Simulation summary

Formula & Space group & experiment & Method & Isotropic Eliashberg Tc [K] \\
\hline
CaLaAl₂Si₂ & P6̄m2 & - & isotropic Eliashberg theory in PBEsol & 4.3 \\
LaIr2Ge2 & I4/mmm & LaIr2Ge2 (P4/nmm): superconducting temperature 1.5 K & isotropic Eliashberg theory in PBEsol & 0.0 \\
Ac2MgTl & Fm-3m & - & isotropic Eliashberg theory in PBEsol & 0.4 \\
Ca₂ZnSi₃ & Imm2 & - & isotropic Eliashberg theory in PBEsol & 0.5 \\